r2SCAN+rVV10 gives Cu<sub>2</sub>GaSe<sub>2</sub>I (space group Cmc2<sub>1</sub>, no. 36) a volume of 23 Å³ per atom.
HSEsol predicts that rubidium sodium zinc sulfide (RbNaZnS<sub>2</sub>) (space group C2/c, no. 15) has an E<sub>form</sub> of -1.1 eV/atom.
DFT (r2SCAN) predicts that potassium zirconium sulfide (KZrS<sub>2</sub>) (space group R-3m, no. 166) has a crystal density of 3.59 g/cc, an energy relative to competing phases of 2 meV/atom, a cohesive energy of 4.87 eV/atom and a density of states at the Fermi energy of 0.41 per eV per atom.
In experiments on Cs2TeBr6 (Fm-3m), the volume is 35.85 Å³/atom (diffraction). r2SCAN+rVV10 predicts that vacancy-ordered double perovskite Cs<sub>2</sub>TeBr<sub>6</sub> has a volume of 36 Å³ per atom.
hybrid DFT (HSE06) predicts that YAcO2Cl2 (space group Pmc21, #26) has a calculated min. direct gap of 6.38 eV.
r2SCAN+U predicts that barium cobalt oxide (BaCo<sub>4</sub>O<sub>8</sub>) (space group R-3, no. 148) has a net magnetization of 0.0 μ_B/atom.
DFT-PBE gives the Li-Ta-Os-Al compound Li<sub>4</sub>Ta<sub>5</sub>Os<sub>5</sub>Al<sub>2</sub> (space group I-42m, no. 121) an E<sub>form</sub> of -0.2 eV/atom.
DFT (r2SCAN) gives TiNbIr3Zn (space group P4/nmm) an E<sub>form</sub> of -0.7 eV/atom.
DFT (r2SCAN) gives magnesium nickel oxide (Mg<sub>7</sub>Ni<sub>3</sub>O<sub>9</sub>) (space group P2/m, no. 10) a max. atomic moment of 1.44 Bohr magnetons, a magnetisation μ<sub>0M</sub> of 0.00 T, an abs(P(E<sub>F</sub>)) of 0.0 % and a ferromagnetic stabilization energy relative to the lowest competing magnetic order of -62 meV per magnetic atom.
DFT (r2SCAN) gives Lu2NiPt (space group Amm2) a net magnetization of 0.0 μ_B/atom.
HSEsol predicts that Mg2SiSe4 (space group Pmn21) has an E<sub>form</sub> of -1.0 eV/atom.
hybrid DFT (HSE06) predicts that SrPa2O6 (space group Immm) has a calculated band-gap energy of 4.5 eV.
DFT (r2SCAN) predicts that gadolinium tantalum germanide (GdTaGe) (space group P4/nmm, no. 129) has a shear modulus G of 60 GPa and a Young modulus of 151 GPa.
DFT (r2SCAN) predicts that iron rhodium fluoride (FeRhF<sub>6</sub>) (space group Fm-3m, no. 225) has a crystal density of 3.86 g/cc, an energy relative to competing phases of 64 meV/atom and a cohesive energy of 4.07 eV/atom.
r2SCAN+rVV10 predicts that strontium lutetium sulfide (Sr<sub>2</sub>Lu<sub>2</sub>S<sub>5</sub>) (space group Amm2, no. 38) has a net magnetization of 0.0 μ_B/atom.
hybrid DFT (HSE06) predicts that Lu<sub>6</sub>TeO<sub>12</sub> (space group R-3, no. 148) has a calculated band-gap energy of 4.5 eV.
DFT (r2SCAN) predicts that strontium calcium hafnium oxide (SrCaHf<sub>2</sub>O<sub>6</sub>) (space group R3, no. 146) has an E<sub>form</sub> of -3.6 eV/atom.
DFT-PBE gives AgBiSCl2 (space group Cmcm) a crystal density of 5.54 g/cc, an energy relative to competing phases of 6 meV/atom and a cohesive energy of 2.83 eV/atom.
r2SCAN+rVV10 predicts that vanadium technetium iodide (VTcI<sub>6</sub>) (space group P4<sub>2</sub>/m, no. 84) has a maximum altermagnetic splitting ΔE<sub>max</sub> of 0.42 eV, a mean altermagnetic spin-splitting energy ⟨ΔE⟩ of 0.135 eV and an E(lowest non-altermagnetic order) − E(lowest altermagnetic order) of 1.3 meV per magnetic atom.
In the lab, CrO(OH) (phase not stated) shows an optical gap of 3.0 eV (n-type inner layer of passive film on Cr, pH 8.5 buffer, photocurrent spectroscopy). hybrid DFT (HSE06) gives CrO(OH) (space group Pmn21) a calculated band-gap energy of 4.4 eV.
r2SCAN linear response, Monte Carlo predicts that copper manganese selenide (CuMnSe<sub>2</sub>) (space group Pna2<sub>1</sub>, no. 33) (transition: Curie) has a Curie point from linear-response theory of 449 K.
r2SCAN+rVV10 gives YBi2O4I (space group P4/mmm) a crystal density of 7.97 g/cc, an energy relative to competing phases of -68 meV/atom and a cohesive energy of 4.94 eV/atom.
DFT-PBE gives cesium cobalt manganese oxide (CsCoMnO<sub>4</sub>) (space group I-4, no. 82) a crystal density of 3.86 g/cc, an energy relative to competing phases of 42 meV/atom, a cohesive energy of 4.62 eV/atom and a density of states at the Fermi energy of 0.46 per eV per atom.
r2SCAN+rVV10 predicts that thorium carbide (ThC<sub>7</sub>) (space group P-3m1, no. 164) (without spin polarization) has a crystal density of 5.59 g/cc, a cohesive energy of 7.60 eV/atom and a density of states at the Fermi energy of 0.152 per eV per atom.